alpha-cristobalite SiO2, ε_[110] = +2%, uniaxial by GGA-PBE (remark: doubtful: the reference from which the result counts may be unsound) -> mean atomic volume 14.5 Å^3/atom; vs experiment: unstrained SiO2 (P41212): volume 14.27 Å³/atom (296 K, diffraction)
cubic Cs2AgSbCl6, (110) in-plane biaxial strain of +2%, no out-of-plane cell relaxation by DFT-LDA (remark: doubtful) -> electron band mass 0.34 m0
iron silicide (FeSi) (space group P63/mmc, #194), hexagonal wurtzite as starting point by MACE-MPA-0 (machine-learned potential) -> ΔE relative to P213 729.4 meV/atom
CsCl-type ZrCu, +0.75% (001) biaxial strain by GGA-PBE -> DOS within ~0.2 eV of E_F 1.414 states/eV per atom, average Fermi velocity 2.897 10⁵ m/s, strain energy E_s 0.022 meV/atom
CaPb (space group P4/mmm) by DFT-LDA -> formation enthalpy -0.67 eV per atom; vs experiment: formation enthalpy -119.7 kJ/mol
rock-salt GeTe by GGA-PBE -> lattice parameter along the a axis 6.014 Å, ρ 6.113 g/cm³, average nearest-neighbor distance 3.007 Å; vs experiment: a = 6.01 Å (rocksalt), density 6.14 g/cm³ (halite)
ordered ZrS1.8Se0.2 (space group P3m1, #156) by GGA-PBE (remark: doubtful: it includes the strain energy of another functional's geometry) -> formation enthalpy -1.56 eV per atom
Gd5Au9Zn3Si4 (space group P-6) by PBE+U -> mean atomic volume 19.6 Å^3/atom
YBiAl2O6 (space group I-42m) by r²SCAN -> calculated VBM–CBM gap 3.14 eV
CdHg3STe3 (space group Pmm2), +2.25% uniaxial strain along [100], other dimensions held by PET-OMAD-S (machine-learned potential) (remark: without LO-TO splitting) -> maximum zone-center phonon frequency (no LO-TO splitting) 226 cm⁻¹
benitoite-type BaZrSi3O9, -3% (0001) biaxial strain by PET-MAD-S 1.6+D3(BJ) (machine-learned potential) -> strain energy E_s 13.48 meV/atom, average in-plane stress (tensile positive) -5.223 GPa
WZ AlAs, (10-10) in-plane biaxial strain of -3%, no out-of-plane cell relaxation by PBE0 -> calculated VBM–CBM gap 2.82 eV; vs experiment: unstrained AlAs (phase not stated): band gap 2.24 eV (4 K)
lead tin titanium oxide (Pb3SnTi2O9) (space group P4mm, #99) by LDA+U -> harmonic average of the effective mass of holes over crystal directions 0.604 m0
Pt4Zn3Sn3 intermetallic (space group P2/m, #10) by PET-OMAD-S (machine-learned potential) -> formation enthalpy -0.43 eV per atom
ordered Sn0.2Si0.8 (space group Cm, #8), -0.5% (010) biaxial strain by GGA-PBE (remark: doubtful: the gap is so narrow that the bands may be inverted) -> harmonic average of the effective mass of holes over crystal directions 0.183 m0
Sb2RuFeO6 (space group C2/m) by HSE03 -> max. atomic spin moment m_s 4.002 μB